Calculated properties

## LaB₆ (lanthanum hexaboride) (space group Pm3̄m)
DFT-PBEsol results
calculated band gap E_g: 0.00 eV

## TiTaCu2 (space group P4/mmm)
WC results
net magnetization: 0.10 μB per atom

## tetragonal calcium acetylide, at 15 gigapascals
DFT-r2SCAN results
unit cell dimension a: 3.613 Å
lattice parameter c: 6.171 Å
mass per unit volume: 2.642 g/cc
mean NN distance: 1.651 Å
shortest center-to-vertex distance in the Ca coordination polyhedron: 2.463 Å
longest Ca–neighbour distance in the first coordination sphere: 2.630 Å
lab value: CaC2 (C11, CaC2 type, I4/mmm) at ambient pressure: a = 3.87, c = 6.37 Å (form stable below 480 C); CaC2 (tetragonal, I4/mmm) at ambient pressure: density 2.2 g/cm³

## IrPdSi₂ (space group P4/mmm)
DFT-PBE results
formation enthalpy: -0.26 eV/atom

## ordered AlAs₀.₅P₀.₅ (space group P4̄m2)
WC results
hole effective mass (harmonic mean over directions): 0.280 mₑ

## CsCl-type IrAl, (001) biaxial strain, ε = -0.5%
DFT-PBE results
lowest zone-center optical phonon frequency (negative if imaginary): 291.6 cm-1

## Li4SeS (space group R-3m), 1 + 1 superlattice
HSE06@PBE results
calculated band gap E_g: 3.82 eV

## NbCo₂Al (space group P4/mmm)
DFT-PBEsol results
elastic stiffness constant C13: 157.4 GPa
elastic stiffness constant C33: 317.7 GPa
elastic stiffness constant C44: 123.5 GPa
intraband plasma frequency ω_p (isotropic average): 5.304 eV
Drude plasma frequency for light polarized in the basal plane: 5.258 eV
c-axis Drude plasma frequency: 5.394 eV

## ThCr2Si2-type BaRh₂As₂
WC results
calculated band gap E_g: 0.00 eV

## Nb₂C (niobium subcarbide) (space group P3̄m1), at 12 gigapascals
PBE+rVV10L results
DOS near E_F (about ±0.2 eV): 0.467 states/eV per atom
Fermi velocity averaged over the Fermi surface: 3.184 10⁵ m/s

## beta-LiPb (space group Pm3̄m)
LAK results
calculated band gap E_g: 0.00 eV

## TiNbAlC (space group P6̄m2)
SevenNet-l3i5 (machine-learned potential) results
formation enthalpy: -0.68 eV/atom

## BN (boron nitride) (space group P6̄m2)
HSE06@PBE results
calculated E_g (direct): 5.837 eV
lab value: BN (hexagonal (h-BN), P63/mmc): smallest direct gap 6.45 eV (film, doped, 300 K, photocurrent excitation spectroscopy)

## L10 NiCu
DFT-r2SCAN results
formation enthalpy: 0.08 eV/atom

## YPd2Si2 (space group I4/mmm)
DFT (LDA) results
DOS near E_F (about ±0.2 eV): 0.506 states/eV per atom

## ordered Zr₀.₅Hf₀.₅C (space group P4/mmm)
DFT (LDA) results
volume: 12.2 Å³/atom

## B2 MgY (space group Pm3̄m)
SevenNet-l3i5 (machine-learned potential) results
volume: 27.5 Å³/atom
lab value: volume 27.20 Å³/atom (diffraction)

## TaW₂Mo (space group F4̄3m)
DFT-PBEsol results
volume: 16.0 Å³/atom

## SiGe (space group Pmma), -1.5% biaxial strain in the (001) plane
DFT-HSE06 results
calculated band gap E_g: 0.77 eV
lab value: Si0.5Ge0.5 (alloy, amorphous): optical gap 1.43 eV (film, hydrogenated a-Si,Ge:H, about 50 at.% Ge, magnetron sputtered, Tauc plot)

## GeSi3 (space group P-4m2), +1.5% shear strain between [110] and [001]
PET-MAD-S 1.6 (machine-learned potential) results
lattice thermal conductivity at 300 K, averaged over x, y and z: 84.54 W/(m·K)
κ_L (⊥ c, 300 K): 90.20 W/(m·K)
κ_L along the c axis at 300 K: 73.22 W/(m·K)
Tr(κ_L)/3 at 300 K with zero isotopic mass variance: 94.39 W/(m·K)
lab value: Si0.75Ge0.25 (alloy, amorphous): thermal conductivity 0.76 W/(m K) (film, differential 3-omega), thermal conductivity 0.76 W/(m K) (298 K, cross-plane, sputtered film)

## SnSi3 (space group P-4m2), -0.8% uniaxial strain along [100]
TPSS results
energy difference ΔE with respect to the unstrained lattice: 0.596 meV per atom
stress along the uniaxial loading direction (positive for tension): -1.010 GPa

## ZnSe (zinc(II) selenide) (space group P6₃/mmc)
DFT-PBEsol results
B_0: 83 GPa
lab value: ZnSe (zincblende, F-43m): bulk modulus 62 GPa (ultrasonic)

## AlN (aluminum nitride)
PET-OMAD-S (machine-learned potential) results
B_0: 193 GPa
lab value: bulk modulus 201 GPa (ceramic, hot pressed, 1% porosity)

## NbTa₂C₃ (space group I4/mmm), in the unit cell of ZrTa₂C₃
DFT-PBEsol results
ρλ product along [001]: 21.53 10⁻¹⁶ Ω m²

## WMoC (space group I4̄m2)
DFT-r2SCAN results
remark: without LO-TO splitting
highest Γ-point phonon frequency: 751 cm-1

## MoSiC2 (space group P63mc)
DFT-r2SCAN results
mass per unit volume: 5.288 g/cc
mean NN distance: 1.929 Å
unit cell dimension a: 3.106 Å
lattice parameter c: 11.13 Å
mean Mo-site bond distance (CN = 4): 2.047 Å

## Ta (tantalum metal) (space group Im3̄m), (001) biaxial strain, ε = -0.5%
DFT-PBEsol results
(ρλ)_ab: 4.069 10⁻¹⁶ Ω m²
ρλ product along [001]: 4.192 10⁻¹⁶ Ω m²
energy difference ΔE with respect to the unstrained lattice: 0.731 meV per atom
direction-averaged in-plane stress σ_ip (positive for tension): -1.455 GPa

## SnGe3O8 (space group Immm)
DFT-PBE results
SnO₂–GeO₂ mixing energy (P42/mnm endmembers as reference): 36.42 meV per atom

## SrAl₂Si₂ (space group P3̄m1)
PET-OMAD-S (machine-learned potential) results
elastic stiffness constant C44: 35.01 GPa
ν_H: 0.246
polycrystalline longitudinal elastic wave velocity v_l: 5.933 km s⁻¹
v_t (polycrystal): 3.443 km s⁻¹
elastic Debye temperature θ_D: 405.1 K

## Ti₂VCN₂ (space group P3m1)
DFT-PBEsol results
formation enthalpy: -1.42 eV/atom

## TiSi₂C₃ (space group I4̄m2), (001) biaxial strain, ε = +1%
HSEsol results
calculated E_g (direct): 1.652 eV

## Ti₂Pt₂GeSi (space group P4̄m2)
GW (G0W0 from PBEsol) results
calculated band gap E_g: 1.26 eV